Simulation summary

Pd4Te (space group P-421c) by PBEsol -> volume 16.7 Å³/atom
ScSe$_2$ (space group P$\bar{1}$, triclinic), two-dimensional structure, number of layers: 1 by vdW-DF3-opt2 -> computed smallest direct gap 1.920 eV
BaPd6Ge4 (space group P-6m2), In substituting for Ge (9-fold site), 1 in 12 by PBEsol+SOC -> density of states within about 0.4 eV of the Fermi level 0.427 states/eV per atom
TiSc$_3$N$_4$ (space group Cmmm, orthorhombic), neutral Ti monovacancy, calculated in a cell of 32 atoms by r²SCAN -> density of states within about 0.4 eV of the Fermi level 0.018 states/eV per atom
Ga$_3$PAs$_2$, (010)-cut slab, approximately 10 Å in thickness, {10-10}-oriented with respect to the parent hexagonal axes by TASK -> electron affinity 3.38 eV
B$_4$P$_2$AsSb (space group P$\bar{4}$m2, tetragonal), neutral B on the P site, 32-atom cell, μ$_i$ = μ$_i$(pure element) by HSE06 (remark: doubtful: it includes the strain energy of another functional's geometry) -> formation energy 3.51 eV
antipolar orthorhombic ZrO$_2$ by rigid-ion Morse (force field) -> volume 11.4 Å³/atom [expt.: ZrO2 (P21/c): volume 11.88 Å³/atom (diffraction)]
AlGa$_4$InP$_4$Sb$_2$ (space group Cm, monoclinic) by PET-MAD-S 1.6 (machine-learned potential) -> volume 23.9 Å³/atom
Sn$_8$TeS$_7$ (space group Cm, monoclinic) by r2SCAN+rVV10 -> volume 25.9 Å³/atom
Ca4Mg5Sc (space group P4/mmm), (110) surface, 8.0 Å film by r²SCAN -> mean distance to the nearest neighbour 3.254 Å, distance between the film's outermost nuclei 5.802 Å, shortest distance between two atoms 2.969 Å
zinc-blende GaN by PBEsol+D3 -> computed band gap 1.65 eV [expt.: band gap 3.28 eV (zincblende, 0 K)]
Ge$_3$Si$_4$C$_3$ (space group Cm, monoclinic), neutral Si monovacancy (next to 3 Ge and 1 Si), 30-atom cell, μ$_i$ = μ$_i$(pure element) by PBEsol -> formation energy 0.53 eV